First-principles data

We ran PET-OMat-S (machine-learned potential) on YRh2B2C (Fmmm) and found that its mean atomic volume is 12.4 Å³ per atom.
We ran HSE12s on In4PdSr (Cmcm, #63) and found that its mean atomic volume is 24.8 Å³ per atom.
We ran LDA on Pb3Y (Pm-3m, #221) and found that its mean atomic volume is 26.7 Å³ per atom. As measured, it has a volume of 28.05 Å³/atom (diffraction).
We ran PBEsol on B2 ZnSc and found that its mean atomic volume is 18.0 Å³ per atom. Experimentally, ZnSc (Pm-3m) has a volume of 18.80 Å³/atom (diffraction).
We ran r2SCAN on CdNa2SiSe2S2 (C2, #5) and found that its mean atomic volume is 22.6 Å³ per atom.
We ran r2SCAN on Pt4TaHf3Si4 (Pm, #6) and found that its mean atomic volume is 15.7 Å³ per atom.
We ran PBEsol on AlTaZrC (P6_3mc, #186) and found that its mean atomic volume is 15.4 Å³ per atom.
We ran r2SCAN on Y3CeS6 (P2_1/m, #11) and found that its mean atomic volume is 23.9 Å³ per atom.